Computed values

At the the RPA on formation and cohesion (on r2SCAN's orbitals) level, C15 Laves phase CeIr₂ shows a formation energy from exact exchange plus RPA correlation (EXX+RPA) of -0.79 eV per atom.
At the the RPA on formation and cohesion (on r2SCAN's orbitals) level, B1 Rb1 Se3 (space group P2₁/c) shows a formation energy from exact exchange plus RPA correlation (EXX+RPA) of -0.70 eV per atom.
According to the RPA on formation and cohesion (on r2SCAN's orbitals), AgZnGaS3 (space group Cm) has a formation energy from exact exchange plus RPA correlation (EXX+RPA) of -0.75 eV per atom and a RPA cohesive energy of 3.21 eV per atom.
At the the RPA on formation and cohesion (on r2SCAN's orbitals) level, Al1 Co2 W1 (space group Fm3̄m) (remark: from ferromagnetic hcp Co) shows a formation energy from exact exchange plus RPA correlation (EXX+RPA) of -0.07 eV per atom.
At the the RPA on formation and cohesion (on r2SCAN's orbitals) level, Zr2ZnC (space group Cmcm) (remark: from hcp Zr) shows a formation energy from exact exchange plus RPA correlation (EXX+RPA) of -0.68 eV per atom.
At the the RPA on formation and cohesion (on r2SCAN's orbitals) level, Cd(NH2)I (space group Pmma) shows a formation energy from exact exchange plus RPA correlation (EXX+RPA) of -0.37 eV per atom and a RPA cohesive energy of 2.70 eV per atom.
At the the RPA on formation and cohesion (on r2SCAN's orbitals) level, As1 Ca3 P2 (space group P6̄2m) (remark: from grey As) shows a formation energy from exact exchange plus RPA correlation (EXX+RPA) of -1.20 eV per atom.
According to the RPA on formation and cohesion (on r2SCAN's orbitals), HgIn2Te2 (space group P21/m) (remark: from fcc In) has a formation energy from exact exchange plus RPA correlation (EXX+RPA) of -0.22 eV per atom.
According to the RPA on formation and cohesion (on r2SCAN's orbitals), In7 Sc1 (space group P4/mmm) (remark: from fcc In) has a formation energy from exact exchange plus RPA correlation (EXX+RPA) of -0.118 eV per atom.
According to the RPA on formation and cohesion (on r2SCAN's orbitals), Rb2GeS3 (space group C2/m) has a formation energy from exact exchange plus RPA correlation (EXX+RPA) of -1.14 eV per atom.
According to the RPA on formation and cohesion (on r2SCAN's orbitals), cubic caesium potassium antimonide has a formation energy from exact exchange plus RPA correlation (EXX+RPA) of -0.539 eV per atom.
At the the RPA on formation and cohesion (on r2SCAN's orbitals) level, SrAl₂O₄ (strontium monoaluminate) (space group P2₁) shows a formation energy from exact exchange plus RPA correlation (EXX+RPA) of -3.39 eV per atom and a RPA cohesive energy of 5.93 eV per atom. Measurements on SrAl2O4 (P21) find a formation enthalpy of -2325 kJ/mol, or -3.442 eV/atom (298 K, Barin's thermochemical tables).
According to the RPA on formation and cohesion (on r2SCAN's orbitals), Ca1 Ga2 N4 Sn1 (space group I4̄2m) (remark: from white Sn) has a formation energy from exact exchange plus RPA correlation (EXX+RPA) of -0.43 eV per atom.
At the the RPA on formation and cohesion (on r2SCAN's orbitals) level, Ba1 F1 S1 (space group Cmce) shows a formation energy from exact exchange plus RPA correlation (EXX+RPA) of -2.91 eV per atom and a RPA cohesive energy of 4.66 eV per atom.
According to the RPA on formation and cohesion (on r2SCAN's orbitals), Al2 Be1 N4 Si1 (space group Pc) has a formation energy from exact exchange plus RPA correlation (EXX+RPA) of -1.46 eV per atom and a RPA cohesive energy of 5.61 eV per atom.
According to the RPA on formation and cohesion (on r2SCAN's orbitals), Na2 O6 Si1 Te1 (space group R3) has a formation energy from exact exchange plus RPA correlation (EXX+RPA) of -2.04 eV per atom and a RPA cohesive energy of 4.38 eV per atom.
At the the RPA on formation and cohesion (on r2SCAN's orbitals) level, LaZnAl (space group C2/m) shows a formation energy from exact exchange plus RPA correlation (EXX+RPA) of -0.455 eV per atom.
At the the RPA on formation and cohesion (on r2SCAN's orbitals) level, Zr2GaN (space group P63/mmc) (remark: from hcp Zr) shows a formation energy from exact exchange plus RPA correlation (EXX+RPA) of -1.22 eV per atom.
According to the RPA on formation and cohesion (on r2SCAN's orbitals), rocksalt columbium carbide has a formation energy from exact exchange plus RPA correlation (EXX+RPA) of -0.66 eV per atom and a RPA cohesive energy of 7.69 eV per atom. In the lab, it shows a formation enthalpy of -33.6 kcal/mol (NaCl type, 298 K) and a cohesive energy of 8.31 eV per atom (NaCl type).
According to the RPA on formation and cohesion (on r2SCAN's orbitals), HfTi3 (space group P6/mmm) (remark: from hcp Ti) has a formation energy from exact exchange plus RPA correlation (EXX+RPA) of 0.03 eV per atom.
According to the RPA on formation and cohesion (on r2SCAN's orbitals), Al₄CO₄ (aluminium tetraoxycarbide) (space group Cmc2₁) has a formation energy from exact exchange plus RPA correlation (EXX+RPA) of -2.59 eV per atom and a RPA cohesive energy of 5.91 eV per atom. When Al4CO4 (Cmc21) is measured, the formation enthalpy is -2303 kJ/mol (powder, 298.15 K, vapour pressure measurements).
According to the RPA on formation and cohesion (on r2SCAN's orbitals), BeB2C2 (space group Pmmn) has a formation energy from exact exchange plus RPA correlation (EXX+RPA) of -0.19 eV per atom and a RPA cohesive energy of 5.90 eV per atom.
At the the RPA on formation and cohesion (on r2SCAN's orbitals) level, NbP (niobium monophosphide) (space group I4₁md) shows a formation energy from exact exchange plus RPA correlation (EXX+RPA) of -1.08 eV per atom and a RPA cohesive energy of 6.23 eV per atom.
According to the RPA on formation and cohesion (on r2SCAN's orbitals), α-strontium metasilicate (space group C2/c) has a formation energy from exact exchange plus RPA correlation (EXX+RPA) of -3.32 eV per atom and a RPA cohesive energy of 5.99 eV per atom. Experiment gives SrSiO3 (C2/c) a formation enthalpy of -1633.9 kJ/mol (298 K).
At the the RPA on formation and cohesion (on r2SCAN's orbitals) level, Co3 Fe2 Si1 (space group P3̄m1) (remark: from ferromagnetic hcp Co) shows a formation energy from exact exchange plus RPA correlation (EXX+RPA) of -0.205 eV per atom.
At the the RPA on formation and cohesion (on r2SCAN's orbitals) level, Cd1 Na1 O4 V1 (space group Cmcm) shows a formation energy from exact exchange plus RPA correlation (EXX+RPA) of -2.10 eV per atom.
At the the RPA on formation and cohesion (on r2SCAN's orbitals) level, Ga5 In2 Mg4 (space group P2/m) (remark: from fcc In) shows a formation energy from exact exchange plus RPA correlation (EXX+RPA) of -0.07 eV per atom.
According to the RPA on formation and cohesion (on r2SCAN's orbitals), Ti4Al3 (space group P6/mmm) (remark: from hcp Ti) has a formation energy from exact exchange plus RPA correlation (EXX+RPA) of -0.345 eV per atom.
At the the RPA on formation and cohesion (on r2SCAN's orbitals) level, C2 Ta1 Zr1 (space group R3̄m) (remark: from hcp Zr) shows a formation energy from exact exchange plus RPA correlation (EXX+RPA) of -0.93 eV per atom.
At the the RPA on formation and cohesion (on r2SCAN's orbitals) level, B2 Co1 Fe1 (space group Pmc2₁) (remark: from ferromagnetic hcp Co) shows a formation energy from exact exchange plus RPA correlation (EXX+RPA) of -0.232 eV per atom.
At the the RPA on formation and cohesion (on r2SCAN's orbitals) level, Fe1 Mn7 (space group Im3̄m) (remark: from α-Mn) shows a formation energy from exact exchange plus RPA correlation (EXX+RPA) of 0.089 eV per atom.
According to the RPA on formation and cohesion (on r2SCAN's orbitals), Ag1 As1 Ca1 (space group P6̄2m) (remark: from grey As) has a formation energy from exact exchange plus RPA correlation (EXX+RPA) of -0.835 eV per atom.